Calculated properties

formula & space group & functional & mean atomic volume [Å3/atom] & experimental value \\
\hline
Sc2GaAlTe6 & P21/m & r2SCAN meta-GGA & 32.8 & - \\
CaIrZn & Cmcm, no. 63 & r2SCAN meta-GGA & 19.4 & - \\
HgIn15O24 & P-1, no. 2 & r2SCAN meta-GGA & 13.2 & - \\
LaAg5 & P6/mmm, no. 191 & r2SCAN meta-GGA & 21.2 & - \\
SrBi2O4 & P42/mbc, no. 135 & r2SCAN+rVV10 & 21.4 & - \\
InGaSe3 & P3m1 & r2SCAN+rVV10 & 25.3 & - \\
SrCa2P2 & P-3m1, no. 164 & LAK & 28.9 & - \\
ZnSbO3F & Pca21, no. 29 & r2SCAN+rVV10 & 11.2 & - \\
Pr2Y3Pt2Bi & I-42m, no. 121 & r2SCAN meta-GGA & 27.6 & - \\
SrAgGeTaO6 & P4/nmm, no. 129 & HSE06 hybrid DFT & 11.6 & - \\
AgHg2BS4 & I-42m & r2SCAN meta-GGA & 20.9 & - \\
cubic K2Sn2O3 & - & r2SCAN+rVV10 & 20.3 & K2Sn2O3 (R-3m): volume 21.28 Å³/atom (diffraction) \\
CuCdGeO4 & P4122, no. 91 & HSE06 hybrid DFT & 11.5 & - \\
IrCuZn6 & P4/mmm & r2SCAN meta-GGA & 13.4 & - \\
Mn2ZnB2 & Cmmm, no. 65 & r2SCAN meta-GGA & 9.9 & - \\
Y2AlSiSe4 & P-3m1, no. 164 & HSE06 hybrid DFT & 28.5 & - \\
RbZn2GaS4 & C2/c, no. 15 & r2SCAN meta-GGA & 23.1 & - \\
NaRuO4 & I41/a, no. 88 & HSE06 hybrid DFT & 14.2 & - \\
HfZr2N2Te & P63/mmc, no. 194 & r2SCAN meta-GGA & 15.3 & - \\
Sr16Co7PdMo8O48 & P-1, no. 2 & r2SCAN+U & 12.5 & - \\
stishovite (SiO2) & - & r2SCAN meta-GGA & 7.8 & volume 7.75 Å³/atom (diffraction) \\
YBiAl2O6 & P21/m, no. 11 & r2SCAN meta-GGA & 10.5 & - \\
Zn15Sn16GeAs8P24 & P1, no. 1 & r2SCANh & 23.3 & - \\
Y3MgN & Pm-3m, no. 221 & r2SCAN+rVV10 & 23.1 & - \\
La2Se3 & I-42d, no. 122 & r2SCAN+rVV10 & 27.8 & - \\
KB4O6 & R-3, no. 148 & r2SCAN meta-GGA & 11.0 & - \\
Ga2Al4As6H & P1, no. 1 & r2SCAN+rVV10 & 21.9 & - \\
Ga2W6N9 & P-62m, no. 189 & r2SCAN meta-GGA & 12.8 & - \\
HfSn2 & Fddd, no. 70 & r2SCAN+rVV10 & 22.1 & - \\
HfTaPd6 & P63/mmc, no. 194 & r2SCAN meta-GGA & 15.5 & - \\
LiGdHg30Se8S24 & P1 & r2SCAN+rVV10 & 26.0 & - \\
Y2ScSi2 & P4/mbm, no. 127 & r2SCAN meta-GGA & 22.3 & - \\